First-principles data

Ag2HgSiS4 (I-42m); r²SCANh; volume 22 Å³/atom
PtNi4Sc (#65); MACE-MPA-0 (machine-learned potential); volume 14 Å³/atom
SrRbSb (#129); TM; volume 45 Å³/atom
Ca3PBr3 (#221); mBEEF; volume 30 Å³/atom
Ir4SiGe (#31); PBEsol; volume 14 Å³/atom
Cu2CaSi (#166); PET-OMAD-S (machine-learned potential); volume 17 Å³/atom
Mo2TiSi3Ge3 (#5); HSE06; volume 14 Å³/atom
SnHgS2 (P-3m1); r²SCAN; volume 27 Å³/atom
PbGe3STe2Se (Cm); r²SCAN; volume 27 Å³/atom
Hf2SSe3 (P2/m); PET-OMat-S+D3(BJ) (machine-learned potential); volume 24 Å³/atom
distrontium cuprate (Sr2CuO3) (#71); r²SCAN; volume 15 Å³/atom; vs expt.: volume 14.54 Å³/atom (diffraction)
Au9MnTa2 (#123); r²SCAN; volume 18 Å³/atom
Mo5WTa2 (#69); PBEsol; volume 16 Å³/atom
ZnSrHg2O4 (#10); r²SCAN+D3(BJ); volume 16 Å³/atom
Cu3Ag (#166); r²SCAN; volume 13 Å³/atom
Ta2Nb3Ru (Cmmm); r²SCAN; volume 17 Å³/atom